Simulation summary

Within HSE12, the (11-20) surface plane of LaCuS2 (P3m1, #156) (6.1 Å thick film) is found to have an ionization potential (IP) of 4.91 eV.
Within PET-MAD-S 1.6 (machine-learned potential), RaMgPH (P3m1) is found to have a volume of 23.6 Å³ per atom.
Within r2SCAN, the (10-10) surface plane of YZr2N3 (P-3m1, #164) (14.2 Å thick film) is found to have a calculated electronic band gap of 0.00 eV.
Within r2SCAN, a two-dimensional crystal of V2MnBr6 (C2/m, #12) (2-layer-thick film) (remark: not the ground state) is found to have an EA of 3.66 eV.
Within HSE06, the (001) surface of Mg2BN2Br (C2/c) (12.2 Å film) is found to have a mean nearest-neighbor separation of 1.776 Å, a height difference between the highest and lowest nuclei in the film of 10.33 Å and a shortest interatomic contact of 1.311 Å.
A neutral vacant rhodium site in ScHfRhZn (F-43m, #216) (simulation box of 32 atoms) was studied in r2SCAN, where its DOS near E_F (about ±0.4 eV) equals 0.661 states/eV per atom.
Within PBEsol, a neutral vacant gallium site (site 3 of 3) in Ni4AuGa3 (P4/mmm, #123) (32-atom cell, μ_i = μ_i(pure element)) is found to have a ΔE_f of 1.67 eV.
Experiment gives InS (Pnnm) a formation enthalpy of -140 kJ/mol (298 K, thermochemical tables). orthorhombic InS was studied in HSE06 (remark: doubtful: it includes the strain energy of another functional's geometry), where its E_form equals -0.59 eV/atom.